- rhombohedral bismuth(III) selenide: PBE+D3(BJ) V/N 28.2 Å^3/atom; vs experiment: volume 28.38 Å³/atom (diffraction)
- rutile GeO2 (space group P42/mnm): HSE06 calculated VBM–CBM gap 3.89 eV; vs experiment: band gap 4.68 eV (rutile)
- lanthanum zirconate pyrochlore, +1% uniaxial strain along [111]: PBEsol E_strained − E_unstrained 0.983 meV atom⁻¹, longitudinal stress in uniaxial tension (+) or compression (−) 2.299 GPa
- zinc-blende SiGe (space group F-43m), +5.4% shear strain between [110] and [001]: r2SCAN calculated smallest direct gap 1.533 eV
- La2Ru3Fe3Si4 (space group P2/m), -0.5% uniaxial strain along [010]: MACE-MPA-0 (machine-learned potential) V/N 16.1 Å^3/atom
- Zn2Mg3S5 (space group Immm, no. 71), -1% uniaxial strain along [010]: PET-OMat-S (machine-learned potential) V/N 17.3 Å^3/atom
- Mg6S4TeSe (space group P3, no. 143), -3.6% biaxial strain in the (0001) plane, other dimensions held: PBE0@PBE calculated smallest direct gap 4.498 eV
- W2S3Se (space group Pmm2): MACE-MPA-0+D3(BJ) (machine-learned potential) formation energy per atom -0.85 eV/atom
- Bi3SbTe6 (space group Pm), -2.4% uniaxial strain along [100]: GFN1-xTB (tight binding) V/N 30.1 Å^3/atom
- Ga3AlB2N6 (space group Cm), at 10 GPa: PBEsol V/N 8.9 Å^3/atom
- GaScGeSiO7 (space group P1, no. 1), -2% biaxial strain in the (001) plane: r2SCAN+D3(BJ)-ATM directionally averaged hole effective mass (harmonic mean) 1.750 m_0
- PtTaTe4 (space group C2/m, no. 12): rev-vdW-DF2 calculated VBM–CBM gap 0.00 eV